Computed values

RPBE gives rock-salt InN (Fm-3m) (+1.5% biaxial strain in the (001) plane) (remark: without LO-TO splitting) a highest-frequency Γ mode without LO–TO splitting of 281 1/cm. Measurements on InN (F-43m) find a highest zone-centre phonon of 457 cm⁻¹ (film, Raman scattering).

PBEsol gives trigonal HfSnS3Se (P3m1, no. 156) (+2.4% uniaxial strain along [1-100]) an effective mass of electrons of 0.45 mₑ.

PBEsol gives monoclinic ordered Sn0.5Si0.5O2 (P2_1, no. 4) a d_min(Si–first shell) of 1.624 Å and a longest Si bond length in the first coordination shell of 1.644 Å.

r2SCAN gives cubic perovskite potassium nickel trifluoride (-1.5% biaxial strain in the (001) plane) an average volume per atom of 12.5 Å^3/atom.